crystal  space group  system  method  remark  net moment [μB per atom]  observed
NiO  R-3m  -2.25% uniaxial strain along [11-20]  HSE06 hybrid DFT  -  0.00  -
half-Heusler GdPdSb  -  -  vdW-DF-cx+U  -  2.33  -
CoTa2W2  I4/mmm  -  LDA (VWN)  not the ground state  0.00  -
α-Co  P63/mmc  -  DFT-LDA  -  1.60  saturation moment per atom = 1.8 μB (saturation magnetization)
Co7Cu  Fm-3m  -  LDA (VWN)  -  1.40  -
CoCu2Se4Si  I-42m  -  DFT (PBEsol)  -  0.00  -
tetrataenite (FeNi)  -  +1.5% biaxial strain in the (110) plane, other dimensions held  DFT-LDA  -  1.63  unstrained Fe0.5Ni0.5 (alloy, Fm-3m): saturation moment per atom = 1.65 μB (magnetisation)
Ti3NbN4  Pmm2  -  DFT (PBEsol)  -  0.14  -
quaternary Heusler CoMnNiSn  -  +1% biaxial strain in the (001) plane  AM05  -  1.18  unstrained CoMnNiSn (F-43m): saturation moment per atom = 1.2 μB (5 K, magnetisation isotherm to 50 kOe)
ZrTiPbO2  Cmcm  -  DFT (PBEsol)  -  0.12  -
B3CCo8  P422  -  DFT-LDA  -  0.49  -
Co5Fe  P-62m  -  optB88-vdW  -  1.67  -
Mg2Sc2MoWO8  C2/m  at 15 GPa  r2SCAN+D3(BJ)-ATM  not the ground state  0.00  -
InNiF6  R-3  +3% uniaxial strain along [0001]  r2SCAN meta-GGA  -  0.38  -
CrRuTaZr  P4mm  on the lattice of TaNbCrRu  r2SCAN meta-GGA  -  0.17  -
Ca5VO6  C2/m  -  AM05  not the ground state  0.25  -